PBEsol gives CrNbWN₃ (#156) (remark: not the ground state; doubtful) a bulk elastic modulus of 359 GPa. PBEsol gives TaNbSi3As (Cm) (on the lattice of TaNbAsP3) a lowest zone-center optical phonon frequency (negative if imaginary) of 72.87 1/cm. optB86b-vdW predicts that TaAgAl (#129) has a density of states N(E) averaged over approximately EF ± 0.2 eV of 0.487 states/eV per atom. GFN1-xTB (tight binding) gives Si₃C (#160) (under an applied pressure of 10 GPa) a density of states N(E) averaged over approximately EF ± 0.2 eV of 0.168 states/eV per atom and a Fermi-surface average of vF of 4.156 10⁵ m/s. TASK gives AgSnGaF6 (P312) (-2% biaxial strain in the (11-20) plane) a calculated Eg (direct) of 4.005 eV. PBEsol gives AlBN₂ (#115) (under an applied pressure of 5 GPa) a mean atomic volume of 8 Å3/atom. r²SCAN+D3(BJ)-ATM gives YAgTeSe (Cmm2) a formation energy per atom of -1.3 eV atom⁻¹. PBEsol predicts that In₄GaSb₅ (#44) has a bulk elastic modulus of 44 GPa. PBEsol gives NaAlSe₂ (#15) (-0.8% (001) biaxial strain) a mean atomic volume of 24 Å3/atom. PBEsol predicts that Ba₂SrCu₃O₆ (#12) (remark: doubtful: the average over energy may be far from the value at the Fermi level itself, and can even change the other way) has a density of states N(E) averaged over approximately EF ± 0.4 eV of 0.276 states/eV per atom. HSE06 gives Cd₃ZnO₄ (#215) (+1% (110) biaxial strain) a calculated bandgap energy of 1.2 eV. In experiments on unstrained Cd3ZnO4 (alloy, Fm-3m), the optical gap is 2.8 eV. r²SCAN predicts that Cs3PS3 (R3m) has a static k value of 9. PBEsol gives TiPdZn2 (Pmmn) (remark: without LO-TO splitting) a highest Γ-point phonon frequency of 277 1/cm. HSE06 predicts that BaBiBO₄ (#12) has a calculated bandgap energy of 4.1 eV. r²SCAN+D3(BJ)-ATM predicts that Cs₆OTe₂ (#164) has a mean atomic volume of 42 Å3/atom. MACE-MPA-0 (machine-learned potential) predicts that BaGa₂Se₄ (#87) has a Voigt–Reuss–Hill shear modulus of 6.64 GPa, an isotropic Young's modulus in the Voigt–Reuss–Hill (VRH) scheme of 17.91 GPa, an elastic stiffness constant C11 of 34.25 GPa, an elastic stiffness constant C12 of 14.31 GPa, an elastic stiffness constant C13 of 5.61 GPa and an elastic stiffness constant C33 of 60.21 GPa. PBEsol predicts that TiSn₃C₄ (#156) has a mean atomic volume of 15 Å3/atom. MACE-MPA-0 (machine-learned potential) gives plattnerite (PbO₂) (+1.5% [100] uniaxial strain, lateral dimensions fixed) a lowest zone-center optical phonon frequency (negative if imaginary) of 79.70 1/cm. PBEsol predicts that Y₄ZrCu (#123) has an elastic stiffness constant C33 of 84.93 GPa, an elastic stiffness constant C44 of 36.44 GPa, a free-carrier plasma energy averaged over all directions of 2.957 eV, an intraband plasma energy for polarisation parallel to the basal plane of 3.363 eV, an intraband plasma energy for polarisation parallel to the c axis of 1.902 eV and a direction-averaged resistivity scaling figure of merit (ρ0λ) of 15.87 10⁻¹⁶ Ω m². r²SCAN predicts that Ti2TaV3C4 (C2) has a mean atomic volume of 12 Å3/atom. MACE-MPA-0 (machine-learned potential) predicts that In₃Al₂P₂Bi₃ (#160) has a formation energy per atom of 0.0 eV atom⁻¹. PBEsol predicts that CdZn₄S₂Te₃ (#8) has an effective mass of electrons of 0.10 m₀. PBEsol predicts that Ge₃Si (#166) (remark: without LO-TO splitting) has a highest Γ-point phonon frequency of 461 1/cm. r²SCAN+rVV10 predicts that Cd₂ZnTe₃ (#36) has an effective mass of electrons of 0.10 m₀.